Calculations on CrAlTa2Ti4C4 [P-6m2] (1:1 superlattice) with GGA-PBEsol yield a density of states within about 0.4 eV of the Fermi energy of 0.449 states/eV per atom, a spin polarization near the Fermi level of 4.37 % and a largest local magnetic moment (spin contribution) of 2.400 Bohr magnetons.

With GGA-PBE, we obtain for RuNiSi4 [P4/nmm] (2:2 superlattice) a density of states within about 0.4 eV of the Fermi energy of 0.358 states/eV per atom.

Calculations on CrV [P4/nmm] (2:2 superlattice) with DFT-LDA yield a density of states within about 0.4 eV of the Fermi energy of 0.800 states/eV per atom.

Calculations on TaNbN2 [P-6m2] with AM05 yield a density of states within about 0.4 eV of the Fermi energy of 0.097 states/eV per atom.

With GGA-PBE, we obtain for AuSb4 [Ccce] (remark: doubtful) a density of states within about 0.4 eV of the Fermi energy of 0.473 states/eV per atom.

Calculations on SnTiS2Te2 [P3m1] with r2SCAN+rVV10 yield a density of states within about 0.4 eV of the Fermi energy of 0.406 states/eV per atom.

Calculations on NbWS4 [P-6m2] with PW91 (remark: doubtful) yield a density of states within about 0.4 eV of the Fermi energy of 0.357 states/eV per atom.

With revPBE, we obtain for PdPtGeSi [P21] (2 + 2 superlattice) a density of states within about 0.4 eV of the Fermi energy of 0.289 states/eV per atom.

Calculations on FeCrCN [P3m1] (2:2 superlattice) with GGA-PBE yield a density of states within about 0.4 eV of the Fermi energy of 0.752 states/eV per atom and a spin polarization near the Fermi level of -1.37 %.

Calculations on Ti2V2Si3Pd [Pmmm] with rSCAN yield a density of states within about 0.4 eV of the Fermi energy of 0.656 states/eV per atom.

Calculations on L12 Co3Nb with RPBE yield a density of states within about 0.4 eV of the Fermi energy of 1.110 states/eV per atom.

Calculations on NbMoSe2S2 [P-6m2] (2 + 2 superlattice) with WC (remark: doubtful) yield a density of states within about 0.4 eV of the Fermi energy of 0.425 states/eV per atom.

Calculations on hcp cobalt [P63/mmc] with r²SCAN yield a density of states within about 0.4 eV of the Fermi energy of 0.797 states/eV per atom, a spin polarization near the Fermi level of -69.73 % and a largest local magnetic moment (spin contribution) of 1.791 Bohr magnetons. Measurements on Co (P63/mmc) find an ordered moment of 1.71 μB (powder, for Co).

With GGA-PBE, we obtain for NiPdTe2Se2 [P2] (2:2 superlattice) a density of states within about 0.4 eV of the Fermi energy of 0.516 states/eV per atom.

Calculations on GaPd2LaSb [Pma2] (2:2 superlattice) with GGA-PBE yield a density of states within about 0.4 eV of the Fermi energy of 0.548 states/eV per atom.

Calculations on CuRuRhNiAl4 [Pm] (2 + 2 superlattice) with DFT-LDA yield a density of states within about 0.4 eV of the Fermi energy of 0.350 states/eV per atom.